First-principles data

* AlGa$_{2}$InSe$_{3}$Te [Cm], biaxially strained by -0.8% in the (100) plane: HSE06+D3(BJ) calculated band gap 1.3 eV
* ordered CuBr$_{0.5}$I$_{0.5}$ [P4$_{2}$cm]: HSE06+D3(BJ) calculated band gap 3.3 eV
* ordered Sc$_{0.5}$Al$_{0.5}$N [R3m], at 6 GPa: r2SCAN calculated band gap 3.4 eV
* ClI$_{2}$InMg [P4/mmm]: HSE06 calculated band gap 2.9 eV
* CdI2-type hafnium(IV) sulfide, +1.2% [1$\bar{1}$00]/[11$\bar{2}$0] shear strain: HSE06+D3(BJ) calculated band gap 1.8 eV [measured: unstrained HfS2 (1T octahedral layered, P-3m1): band gap 1.96 eV]
* Cd$_{2}$O$_{4}$Zr [Pbam]: M06 calculated band gap 3.6 eV
* scandium sesquiselenide (Sc$_{2}$Se$_{3}$) [Immm], uniaxial ε_[010] = +1%, ε$_{⊥}$ = 0: revM06 calculated band gap 3.1 eV [measured: unstrained Sc2Se3 (Fddd): band gap 2.13 eV]
* F$_{6}$PtTl [C2/m]: HSE06 calculated band gap 0.0 eV
* manganese disulphide (MnS$_{2}$) [R$\bar{3}$m], biaxially strained by +3.6% in the (0001) plane: r2SCAN calculated band gap 0.2 eV [measured: unstrained MnS2 (Pa-3): band gap 2.0 eV (approximate value quoted from Zhou et al.)]
* Mg$_{7}$Se$_{2}$Te$_{5}$ [R3m]: mBJ calculated band gap 3.0 eV
* Al$_{2}$As$_{3}$In$_{2}$Sb [R3m], +2% [1$\bar{1}$00] uniaxial strain: SG4 calculated band gap 0.0 eV
* Al2BP3 [I-4m2]: WC calculated band gap 0.8 eV
* Ag$_{2}$Br$_{6}$CaPb [R3], using the Na$_{2}$CaPbBr$_{6}$ cell parameters: LDA calculated band gap 2.3 eV
* C$_{5}$Si$_{4}$Ti [P3m1]: RS-DDH calculated band gap 1.6 eV
* alpha-Al$_{4}$C$_{4}$Si, +2.25% [11$\bar{2}$0] uniaxial strain: PBEsol calculated band gap 0.8 eV [measured: unstrained Al4C4Si (hexagonal, P63mc): band gap 2.4 eV (single crystal, UV-Vis-NIR transmittance)]
* ordered AlP$_{0.25}$As$_{0.75}$ [Amm2], at 4 GPa: HSE06 calculated band gap 1.9 eV
* H$_{2}$SeSr$_{2}$ [I4/mmm], using the Sr$_{2}$TeH$_{2}$ cell parameters: LDA calculated band gap 2.0 eV
* AsHgKSr [F$\bar{4}$3m]: r2SCAN calculated band gap 1.1 eV
* As$_{2}$In$_{2}$KORb [Cm], +2.25% [010]/[100] shear strain: r2SCAN+rVV10 calculated band gap 1.2 eV
* AsCo$_{5}$ [Cmmm]: PBEsol+SOC calculated band gap 0.0 eV
* C$_{2}$GeN$_{2}$S$_{2}$ [P$\bar{1}$]: rVV10 calculated band gap 2.1 eV
* ordered In$_{0.8}$Ga$_{0.2}$As [Imm2], -3% [100] uniaxial strain: r2SCAN+D3(BJ)-ATM+SOC calculated band gap 0.0 eV [measured: In0.8Ga0.2As (alloy, zinc blende, F-43m): band gap 0.52 eV (film, 300 K, photoluminescence)]
* YCuSe2 [C2/m], on the lattice of ScCuSe2: r2SCAN calculated band gap 1.0 eV
* Ti4C5 [I4/m]: TM calculated band gap 0.0 eV